trigonal Ge2Si5C5 (space group P3m1), at 2 GPa by LDA -> density of states within about 0.4 eV of the Fermi level 0.208 states/eV per atom
CaMg9Co2 (space group P6/mmm), -0.8% uniaxial strain along [1-100] by GGA-PBEsol -> mean transverse strain 0.314 %
tetragonal ordered Ga0.5In0.5N (space group P4/mmm) by PET-MAD-S 1.6 (machine-learned potential) -> formation energy 0.05 eV per atom
Ge3SSeTe (space group Imm2) by GGA-PBE -> volume 24.2 Å³ per atom
trigonal ordered TlGaS0.5Se1.5 (space group P3m1) by PBE+D3(BJ) -> density 6.324 g/cm³, mean distance to the nearest neighbour 2.573 Å, lattice constant a 3.907 Å, lattice constant c 16.23 Å, mean distance from the Tl site to its 4 nearest neighbours 2.640 Å
rhombohedral ordered Mg0.6Zn0.4O (space group R-3m) by GGA-PBEsol (remark: without LO-TO splitting) -> highest zone-center phonon frequency 643 cm⁻¹
zincblende SnC, at 4 GPa by revPBE+SOC -> calculated band gap 0.76 eV
Pt2Te3 (space group R-3m), +2.4% uniaxial strain along [0001] by PBE+D3(BJ) -> calculated band gap 0.00 eV
trigonal ordered MoS1.5Se0.5 (space group P3m1), +3% (0001) biaxial strain, out-of-plane dimension fixed by PBE0@PBE -> calculated band gap 1.48 eV [measured: MoS1.5Se0.5 (alloy, P63/mmc): optical gap 1.79 eV (1 layer, photoluminescence)]
orthorhombic Ca3ZnF8 (space group Cmmm) by GGA-PBE -> calculated band gap 5.54 eV
rhombohedral ZnAuAlO4 (space group R3m), at 4 GPa by LDA -> volume 10.8 Å³ per atom
ordered CdS0.5Se0.5, isolated sheet, lattice parameters set to Sn2SSe values by GGA-PBEsol -> mean distance to the nearest neighbour 2.580 Å, height between the outermost atoms 2.934 Å, mean distance from the Cd site to its first shell of neighbours 2.831 Å
K2Co3O4 (space group C2/c) by PBE+U -> volume 15.0 Å³ per atom
rhombohedral ordered LiNb0.5Ta0.5O3 (space group R3) by HSE06@PBE -> calculated smallest direct gap 6.075 eV
orthorhombic W2MoVS8 (space group Pmm2), under uniaxial strain of +1% in the [001] direction by PBE+D3(BJ) -> lattice constant a 3.144 Å, lattice constant b 11.87 Å, lattice constant c 5.518 Å, density 6.219 g/cm³, mean distance to the nearest neighbour 2.380 Å, shortest distance from Mo to its first shell of neighbours 2.389 Å
trigonal TaNbC (space group P3m1), (0001)-plane biaxial strain: -0.75% by LDA -> density of states within about 0.2 eV of the Fermi level 0.317 states/eV per atom, energy relative to the unstrained cell 2.411 meV/atom, mean in-plane stress, positive in tension -4.206 GPa
hexagonal TiSiO4 (space group P-6m2), under uniaxial strain of -0.5% in the [11-20] direction by rigid-ion Morse (force field) -> energy relative to the unstrained cell 0.154 meV/atom, uniaxial stress, positive in tension -0.488 GPa
tetragonal ordered Sn0.25Si0.25Ge0.5 (space group I-42d), -3% (001) biaxial strain, out-of-plane dimension fixed by GGA-PBEsol (remark: without LO-TO splitting) -> highest zone-center phonon frequency 426 cm⁻¹
trigonal LiAu2 (space group P-3m1), (0001)-plane biaxial strain: +3.6% by GGA-PBE -> density of states within about 0.2 eV of the Fermi level 0.253 states/eV per atom, mean Fermi velocity 11.63 10⁵ m/s, mean in-plane stress, positive in tension 6.630 GPa
hexagonal Zr4MgAlC2 (space group P-6m2) by PET-OMat-S (machine-learned potential) (remark: without LO-TO splitting) -> highest zone-center phonon frequency 559 cm⁻¹
tetragonal CsLiZnF4 (space group P4/mmm), at 6 GPa by r²SCAN -> change in volume -11.15 %
rhombohedral LaAlO3, under uniaxial strain of +0.8% in the [1-100] direction by LDA -> volume 10.6 Å³ per atom [measured: unstrained LaAlO3 (R-3c): volume 11.05 Å³/atom (diffraction)]
hexagonal Nb2VN3 (space group P-6m2), at 4 GPa by PET-OMAD-S (machine-learned potential) -> volume 9.8 Å³ per atom
Ge2SnO4 (space group Pbam) by GGA-PBEsol -> volume 14.4 Å³ per atom
ReSTe (space group F-43m) by AM05 -> volume 21.3 Å³ per atom [measured: volume 21.11 Å³/atom (296 K, diffraction)]
orthorhombic ordered Hf0.25Zr0.25Ti0.5O2 (space group Cmm2), under uniaxial strain of -0.5% in the [100] direction by MS2 -> hole mass (harmonic mean over directions) 2.203 m_e
monoclinic ordered Sn0.25Ge0.75C (space group Pm) by r²SCAN -> volume 13.4 Å³ per atom
orthorhombic AlH3 (space group Pnnm) by RPBE -> volume 10.0 Å³ per atom [measured: volume 9.52 Å³/atom (293 K, diffraction)]
orthorhombic Li3FeN2 (space group Ibam), at 4 GPa by RPBE (remark: doubtful) -> volume 9.0 Å³ per atom
orthorhombic Ta3N5 (space group Imm2) by LDA -> calculated smallest direct gap 1.306 eV
TaNbCN (space group R3m), -2% biaxial strain in the (10-10) plane by GGA-PBEsol -> density of states within about 0.2 eV of the Fermi level 0.303 states/eV per atom, mean Fermi velocity 7.780 10⁵ m/s, energy relative to the unstrained cell 17.95 meV/atom, mean in-plane stress, positive in tension -13.10 GPa
orthorhombic InGaAsBi (space group Pmm2) by RPBE -> lowest optical phonon at the zone centre (negative if imaginary) 37.78 cm⁻¹